Compound; Symmetry; System; observed; Theory; Remark; Result
Ir2Ni6TiSi3; Pm; -; -; PET-OMat-S (machine-learned potential); -; "Hill shear modulus 66.70 GPa; Young's modulus (Voigt–Reuss–Hill average) 180.8 GPa; ν_VRH 0.355; polycrystalline longitudinal sound velocity 5.461 km/s; polycrystalline shear wave velocity 2.589 km/s; Debye temperature from elastic constants 378.0 K"
CoPd; Fd-3m; -; -; GGA-PBEsol; doubtful: it includes the strain energy of another functional's geometry; formation enthalpy 0.13 eV per atom
rocksalt InAs; -; -; InAs (F-43m): volume = 27.79 Å³/atom (diffraction); GFN1-xTB (tight binding); -; average volume per atom 19.5 Å3/atom
SnWO5; Pmc21; -1.6% (100) biaxial strain; -; GGA-PBE; -; conduction-band effective mass 0.71 m_e
AlVAs2I2; Cm; -3% strain applied along the [010] axis; -; LDA; -; total magnetic moment per atom 0.00 μ_B/atom
MnRh; Pm-3m; -; MnRh (tetragonal CuAu (L1_0) type, P4/mmm): ordered moment = 2.3 μB (for Mn, 77 K, neutron diffraction); GGA-PBEsol; -; "electronic DOS in a window of about ±0.2 eV centered on the Fermi energy 0.783 states/eV per atom; spin polarization around the Fermi energy 76.25 %; max. atomic spin moment ms 3.381 Bohr magnetons"
Fe2BSb; P21; +0.75% biaxial strain in the (001) plane; -; r²SCAN; -; total magnetic moment per atom 1.03 μ_B/atom
lonsdaleite (C); P63/mmc; -; C (diamond, Fd-3m): hole mass = 0.75 m_e (300 K, density-of-states); GGA-PBEsol; -; orientationally averaged effective hole mass (harmonic average) 0.454 m_e